DFT results

formula  space group  case  theory  remark  calculated band gap Eg [eV]  experimental value
AgBSe2  -  slab model of the (110) surface, thickness: approx. 8 Å, indexing: ordered cell  GGA-PBEsol  -  1.52  -
monoclinic NiLaO3  C2/c  (0 1 0) slab, 10.9 Å thick film  HSE  -  0.00  bulk NiLaO3 (phase not stated): band gap = 0 eV (metallic, no gap)
tetragonal Cu2O  P4_32_12  -  HSE  -  1.16  Cu2O (cuprite, simple cubic, Pn-3m): band gap = 2.12 eV (300 K, time-resolved two-photon photoemission)
orthorhombic NiCu3Co6Ru6  Fmm2  -  HSE  -  0.00  -
Sr6LiMgIn4  C2/m  -  HSE03  -  0.00  -
monoclinic GaLa2N3  C2/c  (0 0 1) slab, 17.8 Å thick film  MS-B86bl  -  1.42  -
LiLuF4  I41/a  (001) surface, 10.5 Å film  HSE  -  8.86  bulk LiLuF4 (scheelite, I41/a): band gap = 11.0 eV
Y3PdZn3Ge2  P-62m  -  HSE  -  0.00  -
monoclinic ZrBrCl  P2_1/m  atomically thin sheet, N = 2 layers  HSE03  -  0.81  -
trigonal MnCr2  P-3m1  (10-10) slab, 10.2 Å thick film  HISS  -  0.00  -
Mo3CoNi2Si3  Imm2  -  HSE12  -  0.00  -
tetragonal NiFeCaAs2  I-4m2  -  HSEsol  not the ground state  0.00  -
rhombohedral Al4PtCo3  R3  -  GGA-PBEsol  -  0.00  -
GeSbF5  P1  -  evGW@r2SCAN  -  7.81  -
tetragonal SnInMg2Sr  I4mm  (1 0 0) slab, 4.7 Å thick film  HISS  -  0.00  -
hexagonal AlCu2Ca  P6_3/mmc  (10-10) slab, 10.9 Å thick film  r²SCAN  -  0.00  -